First-principles data

| Formula | Space group | System | observed | Method | Remark | Result |
|---|---|---|---|---|---|---|
| fergusonite LuTaO4 | C2/c, No. 15 | Nb on the Ta site, substitution level 1/4 | - | GGA-PBEsol | - | substitution energy E_sub 0.4 eV |
| MnCoPtNi | Pmm2 | - | - | GGA-PBEsol | - | formation energy from the elements -0.1 eV/atom |
| tetragonal Mo3B2 | P4/mbm, No. 127 | neutral Mo-site vacancy (12-fold site), 30-atom host supercell, Mo-rich regime | - | GGA-PBEsol | doubtful: it includes the strain energy of another functional's geometry | formation enthalpy 1.9 eV |
| NiCuAl5 | R3m | In substituting for Al (site 3 of 5), 1 in 20 | - | GGA-PBE | - | average DOS within approximately ±0.4 eV of the Fermi level 0.390 states/eV per atom |
| Ti2SSe3 | P3m1 | neutral S vacancy, 24-atom cell, from the pure elements | - | MACE-MPA-0 (machine-learned potential) | doubtful: it includes the strain energy of another functional's geometry | formation enthalpy 2.3 eV |
| chalcopyrite ZnGeP2 | - | - | band gap 2.0 eV (single crystal, absorption edge and electroreflectance) | GGA-PBEsol | - | calculated E_gap 1.1 eV |
| rhombohedral CdPbSTe | R3m, No. 160 | - | - | GGA-PBEsol | - | mean atomic volume 26 Å³/atom |
| orthorhombic BaSrRu2O6 | Amm2, No. 38 | - | - | r²SCAN | - | average DOS within approximately ±0.4 eV of the Fermi level 0.294 states/eV per atom; spin polarisation near the Fermi level -57.51 %; highest spin magnetic moment among all atomic sites 1.097 μB |